Simulation summary

Within HSE12s, ZrNbSe3Te [No. 6] (+3% biaxial strain in the (001) plane) is found to have a density of states within about 0.4 eV of the Fermi energy of 0.479 states/eV per atom.
Within r²SCAN, Ga2InNAs2 [No. 156] is found to have a density of states within about 0.4 eV of the Fermi energy of 0.119 states/eV per atom.
Within r²SCAN, Hf3ZrSb2As2 [No. 164] (+3% biaxial strain in the (10-10) plane, other dimensions held) (remark: doubtful: the average over energy may be far from the value at the Fermi level itself, and can even change the other way) is found to have a density of states within about 0.4 eV of the Fermi energy of 0.301 states/eV per atom.
Fe3Co3PdNi5 [No. 25] was studied in AM05, where its density of states within about 0.4 eV of the Fermi energy equals 0.871 states/eV per atom, its spin polarisation of the electronic states near the Fermi level equals -50.68 % and its maximum spin magnetic moment on a single atom equals 2.769 μ_B.
Sc6Ru3Au2 [No. 71] was studied in HSE, where its density of states within about 0.4 eV of the Fermi energy equals 0.391 states/eV per atom.
Au3CuSn3 [No. 148] was studied in r2SCAN-L, where its density of states within about 0.4 eV of the Fermi energy equals 0.348 states/eV per atom.
SiTe2 [Pa-3] (+1.6% uniaxial strain along [111], other dimensions held) was studied in r²SCAN, where its density of states within about 0.4 eV of the Fermi energy equals 0.572 states/eV per atom, its strain energy E_s equals 1.796 meV per atom and its longitudinal stress in uniaxial tension (+) or compression (−) equals 1.270 GPa.
As measured, Cr2Se3 (R-3) has an ordered moment of 2.6 μB (for Cr, 6.5 K, quoted from the magnetic structure study of Adachi et al.). Cr2Se3 [No. 163] was studied in vdW-DF, where its density of states within about 0.4 eV of the Fermi energy equals 0.274 states/eV per atom, its spin polarisation of the electronic states near the Fermi level equals 93.90 % and its maximum spin magnetic moment on a single atom equals 3.106 μ_B.
CaCoIn [Pnma] was studied in r2SCAN+SOC, where its density of states within about 0.4 eV of the Fermi energy equals 0.988 states/eV per atom.
Ba4BiO6 [No. 167] was studied in BLYP, where its density of states within about 0.4 eV of the Fermi energy equals 0.236 states/eV per atom.
Within r²SCAN, TaRuW2Mo2 [No. 139] (on the lattice of TaTiW2Mo2) is found to have a density of states within about 0.4 eV of the Fermi energy of 0.918 states/eV per atom.
Ti4ZrSe10 [No. 164] was studied in DFT-LDA, where its density of states within about 0.4 eV of the Fermi energy equals 0.397 states/eV per atom.
Ir3RuO8 [Immm] (+2% uniaxial strain along [100]) was studied in HSE, where its density of states within about 0.4 eV of the Fermi energy equals 0.337 states/eV per atom, its strain energy E_s equals 6.890 meV per atom and its longitudinal stress in uniaxial tension (+) or compression (−) equals 10.85 GPa.
Within r²SCAN, Y3PS2 [No. 12] (C2/m order) is found to have a density of states within about 0.4 eV of the Fermi energy of 0.352 states/eV per atom and a total-energy difference E − E(ordered Immm) of 0.721 meV per atom.
LaFeIrSi2 [No. 22] (F222 order) was studied in GGA-PBEsol, where its density of states within about 0.4 eV of the Fermi energy equals 0.539 states/eV per atom and its total-energy difference E − E(ordered I-4m2) equals -6.319 meV per atom.
Within DFT-LDA, WPtGe [No. 62] is found to have a density of states within about 0.4 eV of the Fermi energy of 0.644 states/eV per atom.
Within DFT-LDA, HfZr2NbTe8 [C2/m] is found to have a density of states within about 0.4 eV of the Fermi energy of 0.478 states/eV per atom.
Within GGA-PBEsol, Ta2MoWSi2C6 [No. 8] (+1.2% biaxial strain in the (001) plane) is found to have a density of states within about 0.4 eV of the Fermi energy of 0.408 states/eV per atom, a strain energy E_s of 3.651 meV per atom and a ⟨σ_∥⟩ (tension positive) of 3.976 GPa.
Within r²SCAN, SrTi2O4 [No. 63] (on the lattice of CaTi2O4) is found to have a density of states within about 0.4 eV of the Fermi energy of 0.384 states/eV per atom.
Within DFT-LDA, Mg4HfZrFe2Rh8 [No. 139] (remark: doubtful: the average over energy may be far from the value at the Fermi level itself, and can even change the other way) is found to have a density of states within about 0.4 eV of the Fermi energy of 0.455 states/eV per atom and a spin polarisation of the electronic states near the Fermi level of -16.80 %.
Ba3Sr2CaPd3Ag3 [No. 5] (+2% biaxial strain in the (100) plane, other dimensions held) was studied in r²SCAN, where its density of states within about 0.4 eV of the Fermi energy equals 0.487 states/eV per atom, its strain energy E_s equals 5.528 meV per atom and its ⟨σ_∥⟩ (tension positive) equals 1.355 GPa.
Within HSE, FeIr7 [No. 225] is found to have a density of states within about 0.4 eV of the Fermi energy of 0.620 states/eV per atom and a maximum spin magnetic moment on a single atom of 3.741 μ_B.
Within r²SCAN, Ni12AlAs3 [No. 123] is found to have a density of states within about 0.4 eV of the Fermi energy of 0.762 states/eV per atom, a G_H of 82.02 GPa, a Hill-averaged Young's modulus of 217.1 GPa, an elastic constant C11 of 294.2 GPa, an elastic constant C12 of 159.4 GPa and an elastic constant C13 of 161.4 GPa.
Within GGA-PBEsol, NiSbO2 [No. 20] (spins ferromagnetic) is found to have a density of states within about 0.4 eV of the Fermi energy of 0.235 states/eV per atom, a spin polarisation of the electronic states near the Fermi level of -62.96 % and a maximum spin magnetic moment on a single atom of 0.888 μ_B.